Calculated properties

r²SCAN+D4 gives rhombohedral BiCa2SbO6 (R3) a static dielectric constant of 17.8.
PET-OMAD-S (machine-learned potential) gives orthorhombic Al2Ga2InP5 (Imm2) an elastic Debye temperature of 396.6 K.
DFT-r2SCAN gives TaVGa2 (Amm2) a formation energy of -0.17 eV/atom.
DFT-HSE06 predicts that tetragonal CdFr2H4 (I4/mmm) (shear strain of +1.8% between the [001] and [110] directions) has a lowest optical phonon at the zone centre (negative if imaginary) of -186.5 cm⁻¹.
PET-OMAD-S (machine-learned potential) predicts that cubic Ga3Y (Pm-3m) has a shear modulus (Hill average) of 50.13 GPa, a Young's modulus (Hill average) of 123.4 GPa, an elastic constant C11 of 139.7 GPa, an elastic constant C12 of 44.76 GPa, an elastic constant C44 of 52.00 GPa and a Poisson's ratio (Hill average) of 0.231.
DFT-HSE06 predicts that Au2RuBr6 (R-3) has a largest spin moment on one atom of 0.831 μB.
DFT-PBEsol predicts that orthorhombic InZnScO4 (Imma) has a volume of 12.2 Å³/atom.
In experiments on PtS2 (P-3m1), the highest zone-centre phonon is 343 cm⁻¹ (film, Raman). HSE06+D3 predicts that 1T-PtS2 (shear strain of +2.25% between the [1-100] and [0001] directions) (remark: without LO-TO splitting) has a highest zone-center phonon of 353 cm-1.
HISS gives tetragonal Ru2YSiP (I4mm) an elastic constant C33 of 296.1 GPa, an elastic constant C44 of 111.6 GPa, a Poisson's ratio (Hill average) of 0.229, a longitudinal speed of sound in a polycrystal of 6.893 km/s, a transverse speed of sound in a polycrystal of 4.085 km/s and an elastic Debye temperature of 538.8 K.
DFT-PBEsol predicts that Nb3Cu (Cmmm) (on the lattice of Nb3Pd) has a resistivity at 300 K of 22.5 μΩ cm.
DFT-PBEsol predicts that rhombohedral In2Ti2N (R-3m) has a formation energy of -0.93 eV/atom.
PET-OMat-S (machine-learned potential) gives CoPt3 (Pm-3m) (remark: without LO-TO splitting) a highest zone-center phonon of 188 cm-1.